First-principles data

chalcopyrite ZnSnP2 (I-42d) by r²SCAN+D4 -> highest phonon at Γ with LO-TO splitting 364 cm⁻¹
CdCl2-type nickelous iodide by r²SCAN+D3 -> lattice constant a 3.932 Å, lattice constant c 19.763 Å [experiment: a = 3.927 Å (CdCl2 type)]
defect chalcopyrite mercury indium selenide by HSE06+D3 -> formation energy -0.56 eV/atom
CaZn2P2 (calcium zinc phosphide) (P-3m1, no. 164) by BLYP -> volume 20.4 Å³/atom [experiment: volume 19.31 Å³/atom (diffraction)]